Compound & Space group & experiment & Theory & Remark & Result \\
\hline
rhombohedral Sb$_2$Se$_3$ & R$\bar{3}$m & Sb2Se3 (orthorhombic, Pnma): smallest direct gap = 1.17 eV (298 K) & HSE & - & theoretical direct band gap 0.38 eV \\
MgSeO4 & Cmcm & - & HSE & - & theoretical direct band gap 5.48 eV \\
In2TeO6 & P321 & - & r2SCANh & - & theoretical direct band gap 3.04 eV; theoretical fundamental gap including spin–orbit effects 3.04 eV; density 6.83 g/cm³; decomposition energy ΔE$_d$ (compound minus competing phases) -101 meV/atom \\
BiSbS$_3$ & Pnma & - & HSE06+D3 & - & theoretical direct band gap 1.62 eV; density 6.09 g/cm³; decomposition energy ΔE$_d$ (compound minus competing phases) 2 meV/atom \\
SrGa$_2$O$_4$ & P2$_1$/c & - & r2SCANh & - & theoretical direct band gap 4.75 eV; density 4.84 g/cm³; decomposition energy ΔE$_d$ (compound minus competing phases) -17 meV/atom \\
AsSe$_2$ & C2 & - & HSE & - & theoretical direct band gap 1.89 eV \\
CaS3 & Aea2 & - & HSE & - & theoretical direct band gap 1.84 eV \\
TlPbPS$_4$ & Pnma & - & HSE & - & theoretical direct band gap 2.75 eV \\
Y2Te3 & Fddd & - & HSE & - & theoretical direct band gap 1.29 eV \\
LaScGe$_2$O$_7$ & C2 & - & HSE & - & theoretical direct band gap 5.77 eV; theoretical fundamental gap including spin–orbit effects 5.77 eV \\
Cu$_2$GaAlO$_4$ & P$\bar{3}$m1 & CuAl0.5Ga0.5O2 (alloy, R-3m): band gap = 2.84 eV (optical absorption) & HSE & - & theoretical direct band gap 3.90 eV; theoretical fundamental gap including spin–orbit effects 2.86 eV \\
AgAl3As2Te2 & P-4m2 & - & HSE & - & theoretical direct band gap 1.63 eV \\
ordered Ge$_{0.75}$Si$_{0.25}$O$_2$ & P3$_2$21 & - & r²SCAN & - & theoretical direct band gap 4.64 eV \\
SmScO$_3$ & Pnma & SmScO3 (Pnma): band gap = 5.55 eV (film, ellipsometry) & PBE0 & 4f levels left out & theoretical direct band gap 7.02 eV; theoretical fundamental gap including spin–orbit effects 7.00 eV \\
Sn5O6 & P21/c & - & HSE & - & theoretical direct band gap 2.25 eV; theoretical fundamental gap including spin–orbit effects 2.12 eV \\
K$_2$PdS$_2$ & Immm & - & HSE & - & theoretical direct band gap 2.81 eV; density 3.39 g/cm³; decomposition energy ΔE$_d$ (compound minus competing phases) -59 meV/atom \\
monoclinic AlNbO$_4$ & C2/m & - & HSE & - & theoretical direct band gap 5.35 eV \\
P4ON6 & Pnnm & - & HSE & - & theoretical direct band gap 6.36 eV; density 2.60 g/cm³; decomposition energy ΔE$_d$ (compound minus competing phases) -7 meV/atom \\
CuIn2PS2 & I-4m2 & - & HSE & - & theoretical direct band gap 1.04 eV; theoretical fundamental gap including spin–orbit effects 1.04 eV; density 4.69 g/cm³; decomposition energy ΔE$_d$ (compound minus competing phases) 15 meV/atom \\
chernovite (YAsO$_4$) & - & - & r²SCAN & - & theoretical direct band gap 4.77 eV \\
zinc-blende ZnS & F$\bar{4}$3m & band gap = 3.7 eV (zincblende, 300 K) & HSE & - & theoretical direct band gap 3.37 eV \\
ordered Mg$_{0.8}$Cd$_{0.2}$Se & P3m1 & - & HSE & - & theoretical direct band gap 2.62 eV \\
MgCdS2 & Pmn21 & - & HSE & - & theoretical direct band gap 3.06 eV; theoretical fundamental gap including spin–orbit effects 3.03 eV \\
HgAsP & P3m1 & - & optB86b-vdW & - & theoretical direct band gap 1.09 eV \\
BiInTa2O8 & P-1 & - & HSE & - & theoretical direct band gap 4.48 eV; theoretical fundamental gap including spin–orbit effects 4.28 eV \\
ScSbTe$_3$ & R3m & - & HSE & - & theoretical direct band gap 1.03 eV \\
Mg$_3$WN$_4$ & Pmn2$_1$ & - & HSE & - & theoretical direct band gap 5.02 eV; density 5.07 g/cm³; decomposition energy ΔE$_d$ (compound minus competing phases) -106 meV/atom \\
Au2SiO3 & P212121 & - & HSE & - & theoretical direct band gap 2.98 eV; density 8.08 g/cm³; decomposition energy ΔE$_d$ (compound minus competing phases) 237 meV/atom \\
FeCrTeO$_6$ & P$\bar{4}$2$_1$m & - & HSE & - & theoretical direct band gap 3.01 eV; theoretical fundamental gap including spin–orbit effects 3.01 eV \\
GeSe & R3m & GeSe (Pnma): smallest direct gap = 1.15 eV (single crystal, room-temperature absorption), band gap = 1.08 eV (indirect) & HSE & - & theoretical direct band gap 0.86 eV; theoretical fundamental gap including spin–orbit effects 0.54 eV \\
Mg$_2$V$_4$O$_9$ & C2/c & - & HSE & - & theoretical direct band gap 2.14 eV \\
Ac$_5$Ir$_2$O$_{12}$ & C2/m & - & r²SCAN & - & theoretical direct band gap 0.29 eV \\